DFT results

- NiIrZnGa (space group R-3m): r2SCAN meta-GGA calculated band gap E_g 0.0 eV
- Pb2CaTeO6 (space group C2/c): DD-r2SCANH with spin-orbit coupling calculated band gap E_g 4.5 eV
- NiSeO3 (space group Pnma): r2SCAN+U calculated band gap E_g 3.4 eV
- TlC19F5 (space group P3): HSE06 hybrid DFT calculated band gap E_g 0.1 eV
- Li2NaB2O4F (space group Amm2): HSE06 hybrid DFT calculated band gap E_g 6.8 eV
- beta-SrCN2 (space group R-3m): HSE06 hybrid DFT calculated band gap E_g 4.3 eV
- delafossite CoCuO2 (space group R-3m): HSE06 hybrid DFT calculated band gap E_g 2.5 eV
- IrGe (space group P6_3/mmc): r2SCAN meta-GGA calculated band gap E_g 0.0 eV; vs measured: IrGe (phase not stated): band gap 0 eV (a metal, no gap)
- Gd(OH)2Cl·H2O (space group P2_1/m): r2SCAN+rVV10 calculated band gap E_g 4.4 eV
- half-Heusler AlLiSi: r2SCAN meta-GGA calculated band gap E_g 0.7 eV
- CuLaAs (space group P3), spin polarisation off: r2SCAN meta-GGA calculated band gap E_g 0.0 eV
- ZnDyCsTe3 (space group Cmcm): HSE06 hybrid DFT (remark: 4f levels left out) calculated band gap E_g 2.1 eV; vs measured: band gap 2.12 eV (approximate value)
- ordered FeBr1.5Cl1.5 (space group R32): r2SCAN+U+rVV10 calculated band gap E_g 1.3 eV
- CaN2 (space group I4/mmm): HSE06 hybrid DFT calculated band gap E_g 0.8 eV
- MoVO5 (space group Ama2): r2SCAN meta-GGA calculated band gap E_g 1.2 eV; vs measured: MoVO5 (P4/n): band gap 1.6 eV (photoacoustic spectroscopy)
- ThTiO4 (space group P2/c): HSE06 hybrid DFT calculated band gap E_g 4.7 eV